{"compound": "Ag16Ga8Al8OSe31", "space_group": "P1", "method": "r²SCAN", "V/N [Å³/atom]": 24.3}
{"compound": "MgZnGe", "space_group": "Pnma", "method": "r²SCAN", "V/N [Å³/atom]": 17.6}
{"compound": "CsFeMo2O8", "space_group": "P-3m1", "method": "r²SCAN+U", "V/N [Å³/atom]": 19.0}
{"compound": "Li5SbO5", "space_group": "C2/c", "method": "r²SCAN", "V/N [Å³/atom]": 10.4, "experiment": "Li5SbO5 (C2/m): volume 9.64 Å³/atom (diffraction)"}
{"compound": "BaMg2S3", "space_group": "Immm", "method": "r²SCAN", "V/N [Å³/atom]": 23.1}
{"compound": "ZnTiN2", "space_group": "P3m1", "method": "r²SCAN", "V/N [Å³/atom]": 10.6}
{"compound": "MgSn7(SCN)8F8", "space_group": "Cm", "method": "HSE06+D3", "V/N [Å³/atom]": 18.8}
{"compound": "HoMgCd", "space_group": "P-62m", "method": "r²SCAN", "V/N [Å³/atom]": 24.5}
{"compound": "Zr5AlSn3", "space_group": "P6_3/mcm", "method": "r²SCAN", "V/N [Å³/atom]": 21.5, "experiment": "volume 21.16 Å³/atom (diffraction)"}
{"compound": "orthorhombic perovskite HoGaO3", "method": "PBEsol", "V/N [Å³/atom]": 10.8}
{"compound": "La3Sb2Te", "space_group": "Immm", "method": "PBEsol", "V/N [Å³/atom]": 33.3}
{"compound": "hübnerite (MnWO4)", "method": "r²SCAN+rVV10", "V/N [Å³/atom]": 11.3, "experiment": "volume 11.58 Å³/atom (diffraction)"}
{"compound": "Fe3Al2Si3", "space_group": "P-1", "method": "PBEsol", "V/N [Å³/atom]": 11.9, "experiment": "volume 12.54 Å³/atom (293 K, diffraction)"}
{"compound": "Ti6VIr5", "space_group": "Cmmm", "method": "r²SCAN", "V/N [Å³/atom]": 14.7}
{"compound": "Zn2Ta2O7", "space_group": "C2", "system": "nonmagnetic calculation", "method": "r²SCANh", "V/N [Å³/atom]": 12.7}
{"compound": "Mg5Hf3", "space_group": "P4/mmm", "method": "r²SCAN+rVV10", "V/N [Å³/atom]": 22.2}